Calculated properties

elemental iron (space group P6/mmm) / SevenNet-l3i5 (machine-learned potential) / V/N: 12 Å3/atom; vs experiment: Fe (Im-3m): volume = 11.64 Å³/atom (10 K, diffraction)
Ca2Ta2O7 (space group Fd-3m), Co substituting for Ca, 1 in 8 / DSH / calculated electronic gap between occupied and empty levels: 4.850 eV / total spin magnetic moment of the cell: 3 Bohr magnetons / maximum atom-resolved spin moment: 2.690 Bohr magnetons
In6PSb5 (space group C2/m) / PBEsol / V/N: 26 Å3/atom
TaS5 (tantalum sulfide) (space group P21/m), freestanding sheet, 1 layer / LDA / N(E) within ~0.2 eV of EF: 0.263 states/eV per atom